First-principles data

HgSc2SeTe3 in P1 was studied in PET-OMat-S (machine-learned potential) (remark: without LO-TO splitting), where its highest Γ-point phonon frequency equals 266 1/cm.
Within LDA, CuC2N3 in Cmcm (remark: doubtful: it relaxed to a cell whose proportions differ from the given one's by over 8%; without LO-TO splitting) is found to have a highest Γ-point phonon frequency of 2405 1/cm. In the lab, CuC2N3 (Cmcm) shows a highest zone-centre phonon of 2294 cm⁻¹ (powder, Raman and infrared spectroscopy).
Mg2CuGaSe4 in I-42m (+0.8% uniaxial strain along [110]) was studied in PBEsol (remark: without LO-TO splitting), where its highest Γ-point phonon frequency equals 299 1/cm.
Within PBEsol, tausonite (SrTiO3) (+1.12% shear strain between [110] and [001]) (remark: without LO-TO splitting) is found to have a highest Γ-point phonon frequency of 538 1/cm. In experiments on unstrained SrTiO3 (cubic perovskite, Pm-3m), the highest zone-centre phonon is 546 cm⁻¹ (earlier experimental reports).
LaCoO3 in Imma was studied in PBEsol (remark: without LO-TO splitting), where its highest Γ-point phonon frequency equals 628 1/cm. Experimentally, LaCoO3 (R-3c) has a highest zone-centre phonon of 677 cm⁻¹ (Raman).
Within rVV10, ZrTiTe4 in P2/m (remark: without LO-TO splitting) is found to have a highest Γ-point phonon frequency of 230 1/cm.
Within r2SCAN, L12 NbIr3 (at 2 GPa) (remark: without LO-TO splitting) is found to have a highest Γ-point phonon frequency of 172 1/cm.
EuGe2-type BaSi2 (-2.4% uniaxial strain along [0001]) was studied in HSE06 (remark: without LO-TO splitting), where its highest Γ-point phonon frequency equals 409 1/cm. In the lab, BaSi2 (orthorhombic, Pnma) shows a highest zone-centre phonon of 486 cm⁻¹ (film, Raman microscopy).